compound	space group	system	functional	volume [Å³/atom]	observed
monoclinic Ag2SiS3	Cc	-1% uniaxial strain along [010]	HSE	21.5	-
La2Zr2O7	C2/m	-	PET-MAD-S 1.6 (machine-learned potential)	18.1	La2Zr2O7 (Fd-3m): volume = 14.35 Å³/atom (diffraction)
Au2Pd2SnSb	I4mm	-	GGA-PBEsol	18.8	-
rhombohedral Al4BNP4	R3m	-	r2SCAN+SOC	16.6	-
trigonal Sn2Sc2Se5	P-3m1	-	rVV10	26.6	-
rhombohedral SiGe3	R3m	+3% biaxial strain in the (0001) plane	r2SCAN+rVV10	23.0	-
monoclinic HgTlGaSnBr4	Cm	-	HSEsol	30.9	-
cubic MgHfPtZn	F-43m	at 5 GPa	LAK	16.6	-
monoclinic InGaAl2N3P	Pm	-	OFR2	13.9	-
CsHO	Cmc21	-3% biaxial strain in the (001) plane	HSE	18.7	-
orthorhombic CdZnHg2STe3	Amm2	-2.4% biaxial strain in the (001) plane	rev-vdW-DF2	31.7	-
rhombohedral Rb3LaBr6	R-3	-	GGA-PBEsol	42.8	-